Computed values

CuBeO2 in Pna21
functional: r2SCAN+U
K$_{0}$: 177 GPa

Be2AlPN4 in I-42m
functional: r²SCAN
K$_{0}$: 233 GPa

NiPd$_{6}$In in Fm$\bar{3}$m
functional: r²SCAN
K$_{0}$: 170 GPa

ZnBe3Mo4N8 in Pm
functional: r²SCAN
K$_{0}$: 282 GPa

SiB$_{2}$O$_{5}$ in C222$_{1}$, without spin polarization
functional: r2SCAN+rVV10
K$_{0}$: 26 GPa

β-NaFeO2-type magnesium tin nitride
functional: r²SCAN
K$_{0}$: 133 GPa

La$_{5}$Ti$_{3}$O$_{12}$ in P2$_{1}$/c
functional: r2SCAN+U
K$_{0}$: 154 GPa

SnMo$_{6}$S$_{8}$ Chevrel phase
functional: r2SCAN+rVV10
K$_{0}$: 70 GPa
measured: bulk modulus 84 GPa (high-pressure synchrotron powder diffraction)

MnBe$_{2}$ in Fd$\bar{3}$m
functional: r²SCAN
K$_{0}$: 107 GPa

Mo3Fe2 in P4/m
functional: r²SCAN
K$_{0}$: 198 GPa

CoMnS$_{2}$ in R3m
functional: r²SCAN
K$_{0}$: 64 GPa

Fe3OsO7 in P-1
functional: r2SCAN+U
K$_{0}$: 193 GPa